Simulation summary

| formula | expt. | method | volume [Å³ per atom] |
|---|---|---|---|
| B1 sodium iodide | volume 33.90 Å³/atom (diffraction) | DFT (r2SCAN) | 33.5 |